Simulation summary

Calculations on CoBe$_{5}$ in F-43m with DFT-r2SCAN yield a volume of 8.0 Å³/atom.

In experiments on B2O3 (P3121), the volume is 9.05 Å³/atom (diffraction). Calculations on B2O3 in P21/m with r2SCAN+rVV10 yield a volume of 11.1 Å³/atom.

Experimentally, RbH (Fm-3m) has a volume of 27.35 Å³/atom (298 K, diffraction). Calculations on rock-salt RbH in Fm-3m with r2SCAN+rVV10 yield a volume of 26.3 Å³/atom.

Calculations on La$_{2}$NiGaI in P-6m2 with DFT-r2SCAN yield a volume of 28.0 Å³/atom.

With DFT-PBE, we obtain for MgAl$_{2}$Se$_{4}$ in I-4 a volume of 26.2 Å³/atom.

Experiment gives CaGe2O5 (P-1) a volume of 11.35 Å³/atom (diffraction). Calculations on CaGe$_{2}$O$_{5}$ in P-1 with DFT-r2SCAN yield a volume of 11.4 Å³/atom.

Calculations on dithallium triselenide in Cmc2$_{1}$ (without spin polarization) with r2SCAN+rVV10 yield a volume of 29.0 Å³/atom.

Calculations on NaAgFeF$_{6}$ in C2 with r2SCAN+U yield a volume of 13.9 Å³/atom.

Calculations on Na2Bi2V3F17 in P-1 with r2SCAN+rVV10 yield a volume of 13.9 Å³/atom.

Measurements on CsBi2CuS4 (Cmc21) find a volume of 26.35 Å³/atom (diffraction). Calculations on CsBi$_{2}$CuS$_{4}$ in Cmc2$_{1}$ with r2SCAN+rVV10 yield a volume of 25.9 Å³/atom.

With DFT-PBE, we obtain for TmHfPd4Sn2 in R-3m a volume of 18.7 Å³/atom.

In experiments on CoO (Fm-3m), the volume is 9.71 Å³/atom (diffraction). With r2SCAN+U+rVV10, we obtain for cobaltous oxide in P6$_{3}$/mmc a volume of 9.6 Å³/atom.

Calculations on TlBa$_{2}$TaO$_{6}$ in R-3 with DFT-r2SCAN yield a volume of 14.9 Å³/atom.

As measured, MoPt2Si3 (Pmc21) has a volume of 14.57 Å³/atom (293 K, diffraction). Calculations on MoPt$_{2}$Si$_{3}$ in Pmc2$_{1}$ with DFT-PBE yield a volume of 15.0 Å³/atom.

Calculations on TlCoMn$_{3}$O$_{8}$ in Cm with r2SCAN+rVV10 yield a volume of 10.3 Å³/atom.

Calculations on Tl$_{2}$Cd$_{3}$Se$_{4}$ in C2/c with r2SCAN+rVV10 yield a volume of 27.3 Å³/atom.

Calculations on La$_{2}$FeOsN$_{5}$ in P4/mmm with DFT-r2SCAN yield a volume of 12.8 Å³/atom.

With r2SCAN+U, we obtain for Ag$_{3}$VF$_{6}$ in C2/m a volume of 14.8 Å³/atom.

With DFT-r2SCAN, we obtain for Rb$_{2}$AuIn in Cmcm a volume of 41.5 Å³/atom.

Calculations on Ti$_{2}$WCrOs$_{4}$ in I4/mmm with DFT-r2SCAN yield a volume of 14.5 Å³/atom.

With DFT-r2SCAN, we obtain for Ca$_{2}$TiO$_{4}$ in Fddd a volume of 14.3 Å³/atom.

With DFT-r2SCAN, we obtain for Ba$_{2}$CoRuO$_{6}$ in I4/mmm a volume of 12.9 Å³/atom.

Calculations on SrCaMgAg in F-43m with DFT-r2SCAN yield a volume of 30.5 Å³/atom.

With DFT-r2SCAN, we obtain for Mg$_{3}$Co$_{5}$Ni$_{4}$B$_{6}$ in P2 a volume of 9.8 Å³/atom.

Calculations on YSc$_{3}$Al$_{8}$ in P-4m2 with DFT-PBE yield a volume of 18.8 Å³/atom.

With DFT-r2SCAN, we obtain for ScCuGe in P63mc a volume of 16.3 Å³/atom.

With r2SCAN+U, we obtain for NaFeTc$_{2}$O$_{6}$ in R3 a volume of 10.9 Å³/atom.

With DFT-r2SCAN, we obtain for TlCu$_{2}$VS$_{4}$ in I-4 a volume of 26.7 Å³/atom.

Calculations on Na$_{2}$TiN$_{2}$ in I-42d with DFT-HSE06 yield a volume of 13.8 Å³/atom.

With DFT-r2SCAN, we obtain for ordered Cd$_{0.75}$Zn$_{0.25}$Te$_{0.5}$Se$_{0.5}$ in Pc a volume of 30.1 Å³/atom.

With DFT-r2SCAN, we obtain for AgPN$_{2}$ in I-42d a volume of 11.0 Å³/atom.

With r2SCAN+U, we obtain for Fe$_{2}$OF$_{3}$ in C2/m a volume of 11.6 Å³/atom.